Computed values

PBEsol predicts that FePd2Zn (I4/mmm) (spins 90° spiral) has a theoretical band gap of 0.00 eV.
LDA predicts that Ba₂ZnGa (Imm2) has a mean Fermi velocity of 3.868 10⁵ m/s.
As measured, CoIn3 (P42/mnm) has a volume of 20.68 Å³/atom (diffraction). PET-OMat-S (machine-learned potential) gives CoIn₃ (P4₂/mnm) a volume of 21.2 Å³ per atom.
PBEsol gives Sc₂CoRh₃Sn₂ (Fmmm) (+1.5% uniaxial strain along [100]) a theoretical band gap of 0.00 eV.
GFN1-xTB (tight binding) predicts that W₂ZrS₅Te (P3m1) (remark: doubtful: it relaxed to a cell whose proportions differ from the given one's by over 8%) has a volume of 18.6 Å³ per atom.
SevenNet-0 (machine-learned potential) gives Ag₃AuHg₂O₈ (P1̄) (-1% uniaxial strain along [100]) a volume of 13.8 Å³ per atom.
LDA predicts that AuVS2 (R-3m) (at 15 GPa) has a density of states within about 0.2 eV of the Fermi level of 0.397 states/eV per atom and a mean Fermi velocity of 3.952 10⁵ m/s.
PBEsol predicts that AgCd₂GaSe₄ (Cm) has an energy of formation of -0.44 eV per atom.
r²SCAN predicts that Sr₅Ag (P4/mmm) (-2% biaxial strain in the (100) plane) has a density of states within about 0.2 eV of the Fermi level of 1.003 states/eV per atom, an energy relative to the unstrained cell of 4.294 meV/atom and a mean in-plane stress, positive in tension of -0.821 GPa.
r²SCAN gives La4PtO8 (Cmmm) a volume of 14.5 Å³ per atom.
PBEsol gives CsKI₂O₆ (Pm) (+1.5% biaxial strain in the (001) plane) a mean electron mass of 0.58 electron masses.
PBEsol gives WCo₄Ti₅ (P4/mmm) a reflectance at 589 nm of 56.64 % and a refractive index at 193 nm of 0.822.